Computed values

MgO2 (Pa-3), compare: mixture by DFT-PBE => V_atom (PBE) 9.78 Å³ per atom, PBE formation energy -1.676 eV per atom; vs experiment: formation enthalpy -148.9 kcal/mol (298 K)
3R-ZnIn2S4, compare: structure by DFT-PBE => V_atom (PBE) 24.14 Å³ per atom, PBE formation energy -0.579 eV per atom; vs experiment: volume 22.65 Å³/atom (diffraction)